crystal & space group & system & theory & remark & highest phonon wavenumber at q = 0 (without LO–TO splitting) [cm-1] & measured \\
\hline
halite (sodium chloride) & - & - & DFT-PBEsol & without LO-TO splitting & 169 & NaCl (Fm-3m): highest zone-centre phonon 164 cm⁻¹ (film, far-infrared transmission) \\
CoPtSn4 & P4/mmm, No. 123 & - & MACE-MPA-0 (machine-learned potential) & without LO-TO splitting & 185 & - \\
InGaN2 & P-4m2 & - & PET-MAD-S 1.6 (machine-learned potential) & without LO-TO splitting & 626 & - \\
Hf3Nb2Al3 & P63/mcm, No. 193 & - & PET-OMAD-S (machine-learned potential) & without LO-TO splitting & 338 & - \\
cubic perovskite cesium cadmium fluoride & - & uniaxially strained by +2% along [110] & PET-MAD-S 1.6+D3(BJ) (machine-learned potential) & without LO-TO splitting & 399 & - \\
CdZnTe2 & R3m, No. 160 & -2.25% biaxial strain parallel to (0001), zero out-of-plane strain & DFT (LDA) & without LO-TO splitting & 194 & - \\
wurtzite AlAs & P63mc & -1% biaxial strain in the (10-10) plane & GFN1-xTB (tight binding) & without LO-TO splitting & 354 & unstrained AlAs (zinc blende, F-43m): highest zone-centre phonon 363 cm⁻¹ (Raman) \\
In2ClBr & P4/mmm, No. 123 & - & MACE-MPA-0 (machine-learned potential) & without LO-TO splitting & 105 & - \\